Simulation summary

Q: What does r2SCAN+D4 give for (P3N3Cl6)(Cl2) (P1)?
A: The E_form is -0.65 eV per atom.

Q: What does r2SCAN+rVV10 give for samarium telluride (SmTe2) (P4/nmm)?
A: The E_form is -1.45 eV per atom.

Task: estimate the r2SCAN+rVV10 result for Nb9O18I10 (C2/m).
Answer: E_form -2.15 eV per atom

Q: What does r2SCAN+U+rVV10 give for zinc manganese tungsten bromide (ZnMnWBr7) (C2)?
A: The E_form is -0.88 eV per atom.

Q: What does optB86b-vdW give for yttrium palladium bromide (Y4PdBr5) (C2/m)?
A: The E_form is -1.46 eV per atom.

Task: estimate the r2SCAN result for tungsten cobalt nickel silicide (W2CoNiSi2) (C2/m).
Answer: E_form -0.37 eV per atom

Task: estimate the r2SCAN result for Zr2CuC (P63/mmc).
Answer: E_form -0.45 eV per atom

Task: estimate the PBE result for AlB2-type MgB2.
Answer: E_form -0.13 eV per atom
Measurements on it find a formation enthalpy of -55.66 kJ/mol (calorimetry).